DFT results

NiAs-type zirconium monotelluride (P63/mmc) by revPBE => volume 24.3 Å³/atom; vs lab value: volume 22.75 Å³/atom (diffraction)